According to r2SCAN meta-GGA, La2Sc (P-62m) has a V/N of 33.0 Å³ per atom.
At the r2SCAN meta-GGA level, V₄Mo₂Cr₃ (P3̄m1) shows an imaginary part of the interband dielectric function at 0.5 eV of 82, an imaginary part of the interband dielectric function at 0.75 eV of 41, an imaginary part of the interband dielectric function at 1 eV of 43, an imaginary part of the interband dielectric function at 1.25 eV of 39, an imaginary part of the interband dielectric function at 1.5 eV of 37 and an imaginary part of the interband dielectric function at 2 eV of 34.
In experiments on Ce4GaSbS9 (Aea2), the volume is 23.84 Å³/atom (293 K, diffraction). At the r2SCAN meta-GGA level, Ce4GaSbS9 (Aea2) shows a V/N of 24.2 Å³ per atom.
According to r2SCAN meta-GGA, Y3Mg3PdPt2 (P-62m) has an optical reflectivity R at 450 nm of 49 %, an optical reflectivity R at 550 nm of 59 %, an optical reflectivity R at 633 nm of 57 % and an optical reflectivity R at 650 nm of 57 %.
According to r2SCAN meta-GGA, BaRhSn (P2₁/c) has a distance between the nearest rhodium and tin atoms of 2.57 angstrom and a distance between the nearest barium and rhodium atoms of 3.04 angstrom.
At the r2SCAN meta-GGA level, Au9InBi2 (P-1) shows a density of electronic states at εF of 0.32 per eV per atom.
According to r²SCAN shifted to the HSE06 gap, Li₂AcNpF₈ (I4̄) has an ordinary refractive index at 589 nm of 1.52 and a refractive index along the c axis at 589 nm of 1.55.
At the r2SCAN meta-GGA level, YBiO2S (P21/m) shows a splitting of the top two valence bands of 0.46 eV.
According to r²SCAN+rVV10, La₆Sb₃AsSe₂ (C2/m) has a modulus of rigidity (G) of 36.9 GPa, an elastic modulus of 93.2 GPa, a Poisson's ratio (μ) of 0.26, a density of 6.27 g/cm3, a bulk modulus under hydrostatic loading of 65.0 GPa and a universal anisotropy index (5G_V/GR + KV/KR − 6) of 1.5.
According to r2SCAN meta-GGA, CaYNi₂ (Amm2) has an optical reflectivity R at 450 nm of 54 %, an optical reflectivity R at 550 nm of 51 %, an optical reflectivity R at 633 nm of 54 % and an optical reflectivity R at 650 nm of 54 %.
According to r2SCAN meta-GGA, Ti₅ON₄ (Immm) has a resistivity–mean free path product along the worst axis of 6.91 ×10⁻¹⁶ Ω m².
According to r²SCAN+rVV10, Y₄SiSbTe₂ (P2/m) has a C46 of 19.1 GPa.
According to r²SCAN+rVV10, C₂₀H₁₀O₂ (C2/c) has an effective hole mass parallel to b of 5.3 m_e and a hole eff. mass (a direction) of 24 m_e.
According to r2SCAN meta-GGA, Rb₃B₆O₁₀Br (R3m) has a number of 4p electrons per rubidium atom in filled states of 6.0, a centroid of the occupied Rb 4p PDOS (E_VBM = 0) of -8.40 eV, a number of 2p electrons per boron atom in filled states of 1.1, a centroid of the occupied B 2p PDOS (E_VBM = 0) of -5.57 eV, a number of 2p electrons per oxygen atom in filled states of 4.9 and a centroid of the occupied O 2p PDOS (E_VBM = 0) of -3.38 eV.
At the r²SCAN+U+rVV10 level, CsRbCoCl₄ (P2₁/m) shows a splitting between the top valence band and the next same-spin band of 0.00 eV.
According to r2SCAN meta-GGA, Tb₂Au₂In (P4/mbm) (remark: metallic, and in good metals electrons carry most of the heat) has an electronic thermal conductivity from the Wiedemann–Franz law at 300 K of 14 W/m·K, a Pugh's ratio B/G of 2.70, a speed of sound (longitudinal) of 3.39 km/s, a vt of 1.69 km/s, a mean sound speed of 1.90 km/s, a Debye temperature of 197 K and a minimum lattice thermal conductivity κ_min of 0.46 W/m·K.
At the r2SCAN meta-GGA level, Na2Bi(AsO4)(CO3) (P21/m) shows a sodium electric field gradient (Vzz) of -0.62 ×10²¹ V/m², a η of the EFG at Na of 0.77, a magnitude of the Na quadrupole coupling constant of 1.56 MHz, a Na NQR frequency ν_NQR (highest line) of 0.851 MHz, a bismuth electric field gradient (Vzz) of -21.8 ×10²¹ V/m² and a η of the EFG at Bi of 0.10.
At the r²SCAN+rVV10 level, Li₃CmTe₃ (R3̄) shows a centroid of the occupied Te 5p PDOS (E_VBM = 0) of -1.60 eV.
At the r2SCAN meta-GGA level, Sr₁₁Ir₄O₂₄ (I4₁/a) shows a fractional change in magnetic moment per fractional change in volume of 0.12 and a bulk modulus under hydrostatic loading of 100 GPa.
At the r²SCAN+U level, CaLaTi2O6 (Pc) shows a number of 5d electrons per lanthanum atom in filled states of 1.2, a centroid of the occupied La 5d PDOS (E_VBM = 0) of -5.60 eV, a number of 4f electrons per lanthanum atom in filled states of 0.2, a centroid of the occupied La 4f PDOS (E_VBM = 0) of -4.49 eV, a number of 3d electrons per titanium atom in filled states of 2.0 and a centroid of the occupied Ti 3d PDOS (E_VBM = 0) of -4.97 eV.
According to r²SCAN+rVV10, K₂BaNpS₄ (P2/m) has a V/N of 29.1 Å³ per atom.
When RuO4 (monoclinic, C2/c) is measured, the density is 3.29 g/cm³ (298 K). According to r²SCAN+rVV10, RuO4 (P-43n) has a modulus of rigidity (G) of 12.1 GPa, an elastic modulus of 29.4 GPa, a Poisson's ratio (μ) of 0.21, a density of 3.82 g/cm3, a bulk modulus under hydrostatic loading of 17.0 GPa and a universal anisotropy index (5G_V/GR + KV/KR − 6) of 0.02.
According to r2SCAN meta-GGA, VRuGe (P3̄m1) has a Drude plasma frequency of 3.63 eV, a root mean square (RMS) electron velocity on the Fermi surface of 3.26 ×10⁵ m/s, a ρλ of 13.3 ×10⁻¹⁶ Ω m², a minimum plasma frequency of 3.54 eV, a highest plasma frequency ωp in any direction of 3.68 eV and a ρλ product along the best axis of 13.0 ×10⁻¹⁶ Ω m².
According to r²SCAN+rVV10, Cr2Se2BrCl (Pmm2) has an effective hole mass parallel to b of 0.22 m_e, a hole eff. mass (a direction) of 0.34 m_e and an effective mass of holes in the c direction of 12 m_e.
According to r2SCAN meta-GGA, ScNi₆Si₄ (P6̄m2) has a σ_abs/V for a small spherical nanoparticle in water at λ = 400–700 nm of 15 μm²/μm³ and a σ_abs/V for a small spherical nanoparticle in water at λ = 700–1350 nm of 6.4 μm²/μm³.
At the r2SCAN meta-GGA level, ScTa4Mn5 (P4/mmm) shows an optical reflectivity R at 450 nm of 54 %, an optical reflectivity R at 550 nm of 53 %, an optical reflectivity R at 633 nm of 56 % and an optical reflectivity R at 650 nm of 56 %.
At the r2SCAN meta-GGA level, Sc₂NiGe₃ (Cm) shows a number of 4p electrons per germanium atom in filled states of 3.0 and an occupied Ge 4p band centre relative to EF of -3.55 eV.
According to r2SCAN meta-GGA, KYb(BH₄)₄ (C2/c) has a mean Bader atomic volume of potassium of 22.1 Å^3, a mean Bader atomic volume of ytterbium of 13.3 Å^3, a mean Bader atomic volume of boron of 3.9 Å^3 and a mean Bader atomic volume of hydrogen of 11.2 Å^3.
According to r2SCAN meta-GGA, Y₃ReB₇ (Cmcm) has a resistivity–mean free path product along the worst axis of 47.4 ×10⁻¹⁶ Ω m².
According to r²SCAN+rVV10, LiBaLaTe₃ (Cmcm) has an electron effective mass along [100] of 0.34 m_e, an effective electron mass in the b direction of 0.58 m_e and a me* along c of 0.79 m_e.
At the r2SCAN meta-GGA level, CeGeOSe₂ (P2₁/m) shows a mean Bader atomic volume of cerium of 17.5 Å^3, a mean Bader atomic volume of germanium of 17.2 Å^3, a mean Bader atomic volume of oxygen of 11.6 Å^3 and a mean Bader atomic volume of selenium of 28.3 Å^3.
According to r2SCAN meta-GGA, Tm₂Mn₁₂P₇ (P6̄) has a mean Bader charge on thulium atoms of 1.63 e, a mean Bader charge on manganese atoms of 0.57 e and a mean Bader charge on phosphorus atoms of -1.45 e.